{"formula": "3R beta-CuSCN", "sg": "R3m", "xc": "DFT-HSE06", "theoretical band gap [eV]": 3.40, "expt.": "band gap 3.6 eV (beta, hexagonal (rhombohedral), powder, UV-visible absorption)"}
{"formula": "MnIn(PO4)2", "sg": "C2/m", "xc": "r2SCAN+U", "theoretical band gap [eV]": 1.62}
{"formula": "Ru2AsP", "sg": "P21/m", "xc": "DFT-HSE06", "theoretical band gap [eV]": 0.00}
{"formula": "CoSbS", "sg": "Pca21", "xc": "r2SCAN+rVV10", "theoretical band gap [eV]": 0.73, "expt.": "CoSbS (Pbca): band gap 0.69 eV (undoped, from high-temperature resistivity, Arrhenius fit of resistivity)"}
{"formula": "Ta12Lu4O35S", "sg": "Cm", "xc": "r2SCANh", "theoretical band gap [eV]": 3.52}
{"formula": "Y2Ge2O7", "sg": "P41212", "xc": "DFT-r2SCAN", "theoretical band gap [eV]": 4.69}
{"formula": "TiHf2O6", "sg": "Pbcn", "xc": "DFT-r2SCAN", "theoretical band gap [eV]": 3.82}
{"formula": "Ti24Ge5N21", "sg": "P-3m1", "xc": "DFT-PBEsol", "theoretical band gap [eV]": 0.00}
{"formula": "PbSnO3", "sg": "Imma", "xc": "DFT-HSE06", "theoretical band gap [eV]": 2.90, "expt.": "PbSnO3 (Fd-3m): band gap 2.8 eV (powder, UV-vis diffuse reflectance)"}
{"formula": "Li3CaLuSiN4", "sg": "C2/m", "xc": "DFT-r2SCAN", "theoretical band gap [eV]": 2.05}
{"formula": "Nb3Bi5O16", "sg": "P2", "xc": "DFT-HSE06", "theoretical band gap [eV]": 2.82}
{"formula": "KNO3", "sg": "P4332", "xc": "r2SCAN+rVV10", "theoretical band gap [eV]": 4.23}
{"formula": "MgSi16O32", "sg": "P2/m", "xc": "DFT-HSE06", "theoretical band gap [eV]": 3.25}
{"formula": "ordered Hg0.5Cd0.5BeTe2", "sg": "I-4", "xc": "DD-r2SCANH with spin-orbit coupling", "theoretical band gap [eV]": 1.89}
{"formula": "Mn3Al4Cr2O12", "sg": "I41/amd", "xc": "DFT-r2SCAN", "theoretical band gap [eV]": 2.63}
{"formula": "Mo3Rh2O12", "sg": "R-3", "xc": "r2SCAN+U", "theoretical band gap [eV]": 1.76}
{"formula": "Sn2GeO6", "sg": "Pbcn", "xc": "DFT-HSE06", "theoretical band gap [eV]": 3.39}
{"formula": "Ru7Ba2O18", "sg": "P-1", "xc": "DFT-r2SCAN", "theoretical band gap [eV]": 0.20}
{"formula": "Na15SrO(CN2)7(OH)", "sg": "Cm", "xc": "DFT-HSE06", "theoretical band gap [eV]": 4.53}
{"formula": "Ti3Os5Ge2", "sg": "P4/mbm", "case": "no spin", "xc": "DFT-r2SCAN", "theoretical band gap [eV]": 0.00}
{"formula": "HfGeO4", "sg": "I41/amd", "xc": "DFT-HSE06", "theoretical band gap [eV]": 6.29}
{"formula": "TiTaReAu", "sg": "P4/nmm", "xc": "DFT-PBEsol", "theoretical band gap [eV]": 0.00}
{"formula": "Y2Bi12HfRuO24", "sg": "R-3", "xc": "DFT-HSE06", "theoretical band gap [eV]": 2.27}
{"formula": "Tl2WO6", "sg": "Aea2", "xc": "DFT-HSE06", "theoretical band gap [eV]": 1.34}
{"formula": "Zn3K4H2F8", "sg": "I4/mmm", "xc": "DFT-r2SCAN", "theoretical band gap [eV]": 4.29}
{"formula": "K3Gd3O5NH", "sg": "Cm", "xc": "DFT-HSE06", "theoretical band gap [eV]": 4.42}
{"formula": "LiSbO2", "sg": "C2/c", "xc": "DFT-HSE06", "theoretical band gap [eV]": 3.58}
{"formula": "Mg4Ir7Ge6", "sg": "Im-3m", "xc": "DFT-r2SCAN", "theoretical band gap [eV]": 0.00}
{"formula": "Co3Si", "sg": "Cmmm", "xc": "DFT-r2SCAN", "theoretical band gap [eV]": 0.00, "expt.": "Co3Si (phase not stated): band gap 0 eV (metallic, no gap)"}
{"formula": "GaSiSe", "sg": "R-3m", "xc": "DFT-HSE06", "theoretical band gap [eV]": 1.53}
{"formula": "Mo3C2", "sg": "Pnma", "xc": "DFT-r2SCAN", "theoretical band gap [eV]": 0.00, "expt.": "Mo3C2 (complex hexagonal, P63/mmc): band gap 0 eV (a metal, no gap)"}
{"formula": "ZrSe2", "sg": "I41/amd", "xc": "DFT-HSE06", "theoretical band gap [eV]": 0.51, "expt.": "ZrSe2 (P-3m1): band gap 1.12 eV (single crystal, optical absorption)"}